We ran r²SCAN+D3(BJ) on Ga₂Te₅ (digallium pentatelluride) (space group #36) (+1.6% axial strain in the [100] direction) and found that its calculated E_gap is 0.83 eV. In experiments on Ga2Te5 (I4/m), the smallest direct gap is 1.36 eV (film, optical absorption corrected for scattering). We ran PBEsol on PbTa₂O₆ (lead metatantalate) (space group #123) and found that its calculated E_gap is 2.19 eV. When In4N3P (space group Cm) (+1.6% biaxial strain in the (001) plane) is calculated with N12, the calculated E_gap is 0.00 eV. We ran PBEsol on C₄H₆O₂Se₂ (space group #2) and found that its calculated E_gap is 1.73 eV. When BaLa₂Pt (space group #166) is calculated with HSE06, the calculated E_gap is 0.00 eV. When NbPd₂ (space group #71) (+2% axial strain in the [100] direction) is calculated with HSE06, the calculated E_gap is 0.00 eV. We ran r²SCAN on Al₂GaSb₂As (space group #107) and found that its calculated E_gap is 0.00 eV. When AgCuCd₄ (space group #12) (in the AgCuZn₄ lattice) is calculated with mBEEF, the calculated E_gap is 0.00 eV.